Calculations on BaIrO3 (Pm-3m) with BLYP yield an enthalpy of formation of -1.57 eV atom⁻¹. Calculations on EuPO4 (P21/c) with r2SCAN+D3 yield an enthalpy of formation of -3.02 eV atom⁻¹. In experiments on EuPO4 (P21/c), the formation enthalpy is -1870 kJ/mol, or -3.231 eV/atom (powder, 298 K, oxide melt solution calorimetry).